Simulation summary

double perovskite Ca2ScTaO6 | r2SCAN | shear modulus: 98 GPa | Young's modulus: 247 GPa
Tl3LaCu2S4 in C2/m | r2SCAN+rVV10 | energy of formation: -0.86 eV/atom
In2Se3 in R3m, No. 160 | HSE06+D3 | energy of formation: -0.63 eV/atom; vs expt.: formation enthalpy -275.8 kJ/mol, or -0.5717 eV/atom (recommended value from an assessment of experiments)
LiInO2 in I41/amd | r2SCAN (remark: without LO-TO splitting) | top optical phonon: 562 cm-1